The Li(Al) defect in AlAs (1 of 16 replaced) was studied in HSE, where its calculated maximum gap around the Fermi energy equals 1.895 eV and its calculated ε(lowest unoccupied) − ε(highest occupied) equals 0.000 eV. As measured, undoped AlAs (F-43m) has a band gap of 2.16 eV (approximate).
Within r2SCAN+rVV10, Rb substituting for Ba in Ba3NiO4 (space group R-3c) (1 in 12) is found to have a calculated maximum gap around the Fermi energy of 0.819 eV and a calculated ε(lowest unoccupied) − ε(highest occupied) of 0.000 eV.
The Cl(Se) defect (site 2 of 4) in ordered In0.5Ga0.5Se (space group P-6m2, #187) (1 of 24 replaced) was studied in r2SCAN+D4 (remark: doubtful), where its calculated maximum gap around the Fermi energy equals 0.650 eV.
Within HSE, Zn substituting for Ga in Ga2Si2O7 (space group C2/m) (1 in 8) is found to have a calculated maximum gap around the Fermi energy of 5.262 eV, a calculated ε(lowest unoccupied) − ε(highest occupied) of 0.000 eV, a total magnetic moment per cell of 1 μB and a largest single-site spin moment (m_max) of 0.129 μB.
The Ag(Hg) defect in Cs2K2HgSb2 (space group R-3m, #166) (1 of 4 replaced) was studied in HSE, where its calculated maximum gap around the Fermi energy equals 0.833 eV, its total magnetic moment per cell equals 1 μB and its largest single-site spin moment (m_max) equals 0.237 μB.
The Fe(Zn) defect (site 2 of 2) in HZn2BO4 (space group P21, #4) (1 of 8 replaced) was studied in HSE, where its calculated maximum gap around the Fermi energy equals 2.584 eV, its calculated ε(lowest unoccupied) − ε(highest occupied) equals 2.584 eV, its total magnetic moment per cell equals 4 μB and its largest single-site spin moment (m_max) equals 3.472 μB. In the lab, undoped HZn2BO4 (P21) shows a band gap of 5.33 eV (powder, 295 K, diffuse reflectance).
Within LC-ωPBE, In4Al3N7 (space group I-4m2) is found to have a calculated maximum gap around the Fermi energy of 7.057 eV and a calculated ε(lowest unoccupied) − ε(highest occupied) of 7.057 eV.
The Mg(Se) defect (site 1 of 2) in epsilon-InSe (1 of 16 replaced) was studied in DD-RSH-CAM, where its calculated maximum gap around the Fermi energy equals 0.553 eV. When undoped InSe (P-6m2) is measured, the band gap is 1.31 eV (4 K, near-band-edge photoluminescence peak).
Within r²SCAN, the Cs(Rb) defect in RbNbCl6 (space group R-3m, #166) (12.5% Cs-doped) is found to have a calculated maximum gap around the Fermi energy of 2.237 eV and a calculated ε(lowest unoccupied) − ε(highest occupied) of 2.237 eV.
Within rVV10, C3Se2Cl4 (space group P21/m, #11) is found to have a calculated maximum gap around the Fermi energy of 1.661 eV and a calculated ε(lowest unoccupied) − ε(highest occupied) of 1.661 eV.
Within r²SCAN, the In(Cd) defect (site 2 of 5) in ordered Cd0.875Zn0.125S (space group Amm2, #38) (1 of 14 replaced) is found to have a calculated maximum gap around the Fermi energy of 1.444 eV and a calculated ε(lowest unoccupied) − ε(highest occupied) of 0.000 eV.
Vanadium incorporated on the Ge sublattice in α-PbO2-type GeO2 (1 of 8 replaced) was studied in HSE (remark: doubtful), where its calculated maximum gap around the Fermi energy equals 2.823 eV. In the lab, undoped GeO2 (rutile, P42/mnm) shows a band gap of 4.68 eV (10 K, optical absorption).
Within vdW-DF, MgHg2Zn2Se5 (space group I-4m2, #119) is found to have a calculated maximum gap around the Fermi energy of 0.680 eV and a calculated ε(lowest unoccupied) − ε(highest occupied) of 0.680 eV.
A neutral He interstitial in Cs2PtP2 (space group Cmcm) (30-atom cell) was studied in rev-vdW-DF2, where its calculated maximum gap around the Fermi energy equals 0.814 eV and its calculated ε(lowest unoccupied) − ε(highest occupied) equals 0.814 eV.
Sb substituting for In in wolframite-type InVO4 (space group P2/c) (1 in 4) was studied in HSE, where its calculated maximum gap around the Fermi energy equals 1.577 eV and its calculated ε(lowest unoccupied) − ε(highest occupied) equals 1.577 eV.
Within HSE, the Ge(Ta) defect (site 2 of 2) in Bi4Ta2O11 (space group P-1, #2) (1 of 4 replaced) is found to have a calculated maximum gap around the Fermi energy of 2.572 eV, a calculated ε(lowest unoccupied) − ε(highest occupied) of 0.933 eV, a total magnetic moment per cell of 1 μB and a largest single-site spin moment (m_max) of 0.219 μB.